r²SCAN predicts that Fe7O8 (R-3m) (-4.5% uniaxial strain along [0001]) has a DOS within ~0.4 eV of EF of 0.601 states/eV per atom, an electron spin polarization in an energy window around EF of -26.62 % and a maximum local spin moment of 3.848 μ_B. Experiment gives unstrained SrTiO3 (Pm-3m) a band gap of 3.2 eV (bulk). GW (G0W0 from PBE) gives cubic SrTiO3 (Pm-3m) (+1.6% uniaxial strain along [110]) a calculated electronic band gap of 3.23 eV. PBEsol gives TaNbCN (P6_3mc, #186) (biaxial ε∥ = +1.6%, (0001) plane) a DOS within ~0.2 eV of EF of 0.303 states/eV per atom, an elastic strain energy of 9.749 meV/atom and an average in-plane stress (tensile positive) of 8.870 GPa. MACE-MPA-0 (machine-learned potential) gives Ni3Au (Pm-3m, #221) a bulk modulus B0 of 173 GPa. PBE predicts that a 2D sheet of VMoS4 (fixed WMoS4 cell) has a vacuum work function of 5.93 eV. PBE gives Mg5S4Se (R3m, #160) an electron effective mass m* of 0.25 m_e. vdW-DF-C09 gives Hf3NbS8 (P-4m2, #115) (remark: doubtful) a DOS within ~0.4 eV of EF of 0.310 states/eV per atom. GFN1-xTB (tight binding) predicts that Ge5Si9 (C2) (+1.6% biaxial strain in the (001) plane, other dimensions held) has a directionally averaged hole effective mass (harmonic mean) of 0.254 m_e, an elastic strain energy of 6.373 meV/atom and an average in-plane stress (tensile positive) of 2.668 GPa. MACE-MPA-0 (machine-learned potential) gives Ba2InSbTe5 (Cmc2_1, #36) a lowest optical phonon frequency at Γ (imaginary shown as negative) of 21.92 cm-1. In the lab, unstrained SiC (51-layer polytype, R3m) shows a volume of 10.34 Å³/atom (diffraction). Tersoff (force field) predicts that 51R-carborundum (R3m, #160) (under uniaxial strain of -0.75% in the [0001] direction) has an atomic volume of 10.0 Å^3/atom. PBEsol gives copper monoselenide (P4_2/mmc, #131) a DOS within ~0.2 eV of EF of 0.335 states/eV per atom and a mean carrier speed at the Fermi energy of 7.710 10⁵ m/s. PET-MAD-S 1.6 (machine-learned potential) gives InScAl4N6 (P3m1, #156) an atomic volume of 11.9 Å^3/atom.